Within DFT (LDA), a sheet of beta-InSe (3 layers) is found to have an electron affinity of 4.85 eV. As measured, InSe (layered, R3m) has an electron affinity of 4.45 eV (few layers).
Within DFT-PBEsol, the LaCuOTe (100) surface in P4/nmm, #129 (8.3 Å film) is found to have an electron affinity of 2.02 eV.
The (110) surface of NaNO2 in Imm2 (8.9 Å film) was studied in DFT-PBEsol, where its electron affinity equals 3.17 eV.
The (001) surface of NaZnF3 in Pnma (10.8 Å film) was studied in DFT-PBE, where its electron affinity equals 3.40 eV.
Within DFT (LDA), the ordered ZnS0.5Se0.5 (010) surface in Cm, #8 (5.8 Å film) is found to have an electron affinity of 3.32 eV.
Within PBEsol+D3, the (11-20) surface of CdZn2SSe2 in P3m1 (10.1 Å film) is found to have an electron affinity of 3.80 eV.
A sheet of Al2TeSe was studied in DFT-r2SCAN (remark: doubtful), where its electron affinity equals 3.58 eV.
the orthorhombic MgGeN2 (100) surface (11.0 Å film) was studied in DFT-PBEsol, where its electron affinity equals 3.50 eV.
The (110) surface of chalcopyrite AgAlS2 in I-42d (4.0 Å film) was studied in PBEsol+D3(BJ), where its electron affinity equals 3.67 eV.
the LaYO3 (010) surface in P21/m, #11 (5.7 Å film) was studied in DFT (LDA), where its electron affinity equals 1.62 eV.
The (001) surface of GeSi4 in C2/m (8.3 Å film, hydrogen-capped) was studied in DFT-PBEsol, where its electron affinity equals 3.54 eV.
Within DFT (LDA), a sheet of WS2 in P63/mmc, #194 (3 layers) is found to have an electron affinity of 4.27 eV. Experiment gives WS2 (R3m) an electron affinity of 3.62 eV (film, 1 layer, inverse photoemission with UPS).
the 3C-SiC (110) surface (4.6 Å film, hydrogen-capped) was studied in DFT-PBE, where its electron affinity equals 2.42 eV.
Within HSE03, the GeSiN2O (010) surface in Cm, #8 (4.5 Å film) is found to have an electron affinity of 5.43 eV.
Within HSE03, the ordered Cd0.5Zn0.5O (11-20) surface in P3m1, #156 (6.8 Å film) is found to have an electron affinity of 4.47 eV.
the InAl2PAs2 (100) surface in Imm2, #44 (4.1 Å film) was studied in DFT-PBE, where its electron affinity equals 3.65 eV.